First-principles data

According to DFT-PBEsol, the neutral Pt_Ag defect in intermetallic Pt7Ag in Fm-3m (32-atom cell) has a density of states within about 0.4 eV of the Fermi level of 1.297 states/eV per atom.

According to r2SCAN+rVV10, the (10-11) surface of Tl2CrF6 in P-3m1 (10.4 Å film) has an electron affinity of 6.73 eV.

At the WC level, the (100) surface of CaGa2Al2 in P4/nmm (4.3 Å film) shows a work function of 3.92 eV.

At the HSE12s level, the (100) intermetallic La5Ga2 surface in Ibam (7.9 Å film) shows a density of states within about 0.2 eV of the Fermi level of 1.291 states/eV per atom.

At the DFT-r2SCAN level, a neutral Fe vacancy (site 1 of 3) in ScHf2Fe9 in R-3m (36-atom cell, from the pure elements) shows a formation energy of 2.83 eV.

Experiment gives Ag2MnSnS4 (monoclinic) a band gap of 2.0 eV. According to DFT-HSE06, Ag2MnSnS4 in I-4 has a calculated widest gap near the Fermi level of 1.872 eV, a calculated gap between filled and empty levels of 1.872 eV and a largest spin moment on one atom of 4.464 μB.

At the DFT-HSE06 level, the (101) intermetallic Y4ScAg5 surface in P4/mmm (10.3 Å film) shows a calculated band gap of 0.00 eV.

At the PET-MAD-S 1.6 (machine-learned potential) level, the (110) face of Y2InN (yttrium indium nitride) in Cmcm (10.3 Å film) shows a surface energy of 1.37 J/m2.

At the DFT-r2SCAN level, the neutral H_i defect in intermetallic Hf5Al11 in P4mm (32-atom cell) shows a density of states within about 0.4 eV of the Fermi level of 0.324 states/eV per atom.

At the WC level, the neutral v_O defect (site 1 of 3) in Sr2CaNbO6 (strontium calcium niobium oxide) in P21/c (40-atom cell, from the pure elements) (remark: doubtful: it includes the strain energy of another functional's geometry) shows a formation energy of -0.30 eV.

At the evGW@r2SCAN level, the Ca_Ba defect in Ba2InTaO6 (barium indium tantalum oxide) in Fm-3m (25% Ca) shows a calculated widest gap near the Fermi level of 6.503 eV and a calculated gap between filled and empty levels of 6.503 eV.

At the DFT-r2SCAN level, intermetallic Sr4Ca4Mg3Ag in P1 shows a density of 2.398 g/cm³, a mean distance to the nearest neighbour of 3.239 Å, a lattice constant a of 6.980 Å, a lattice constant b of 8.046 Å, a lattice constant c of 9.704 Å and a mean distance from Ag to its 8 nearest neighbours of 3.314 Å.

According to DD-r2SCANH, the neutral v_Zn defect (next to 2 S and 2 Se) in MgZn2S2Se in Cm (36-atom cell) has a calculated widest gap near the Fermi level of 2.447 eV, a calculated gap between filled and empty levels of 0.593 eV, a net spin moment of the cell of 2 μB and a largest spin moment on one atom of 0.480 μB.

As measured, undoped LiCl (Fm-3m) has a band gap of 9.5 eV (approximate, exciton absorption not clearly separated, optical absorption). At the DFT-HSE06 level, a neutral Li vacancy in LiCl in F-43m (54-atom cell) (remark: doubtful: the run may have ended in a false, metastable or unconverged electronic or spin state) shows a calculated widest gap near the Fermi level of 5.344 eV, a calculated gap between filled and empty levels of 1.978 eV and a largest spin moment on one atom of 0.165 μB.

In experiments on CeIr2B2C (I4/mmm), the volume is 12.79 Å³/atom (diffraction). According to DFT-r2SCAN, CeIr2B2C in I4/mmm has a volume of 12.7 Å³/atom.

According to DFT-HSE06, MnFe3Co2SnSi in P-4m2 (remark: doubtful: the cell isn't fully relaxed) has a calculated band gap of 0.00 eV.